## HfCuSiAs (space group P4/nmm)
r2SCAN results
energy of hydrogen adsorption with the regularized-restored SCAN (r²SCAN) functional: -0.72 eV
CH3 adsorption energy (r2SCAN): 0.21 eV
E_ads(H) − E_ads(CH3) (r²SCAN): -0.93 eV

## famatinite Cu3SbS4(110) surface (space group I-42m)
RPBE results
γ_surf: 0.11 J/m²

## La4Sb3 (space group I-43d)
PBEsol results
average volume per atom: 31.3 Å3/atom
measured: volume 32.08 Å³/atom (diffraction)

## BiInTe (space group P-3m1)
r2SCAN+rVV10 results
enthalpy of formation: -0.27 eV atom⁻¹

## Cu4O(PO4)2 (space group P-1)
r2SCAN results
enthalpy of formation: -1.54 eV atom⁻¹

## Ag2SnTeS2 (space group Imm2), (132) surface
r2SCAN+rVV10 results
γ_surf: 0.45 J/m²

## La3Ga5O12 (space group Ia-3d)
HSE06 results
enthalpy of formation: -2.61 eV atom⁻¹

## zinc-blende InN(110) surface
the study of adsorption in HSE06+D4 (starting from r2SCAN's structures) results
remark: at this coverage
energy change on hydrogen adsorption using the HSE06 hybrid functional with Grimme's D4 dispersion: -1.09 eV

## Ca2Sn3O8 (space group C2/m)
r2SCAN results
ρ_calc: 5.20 g cm⁻³
energy relative to the most stable decomposition products: 17 meV per atom
energy of cohesion: 5.16 eV atom⁻¹

## Ti2ON2 (space group P1)
HSE06 with spin-orbit coupling where it matters, over all directions results
electron effective mass m*: 0.82 mₑ

## VFe14Al (space group Pm-3m)
r2SCAN results
enthalpy of formation: -0.07 eV atom⁻¹

## Ag2HgSiTe4 (space group I-42m), (001) surface
RPBE results
remark: relaxed again to a volume 10% larger than its try's
ΔE_C (RPBE): 4.52 eV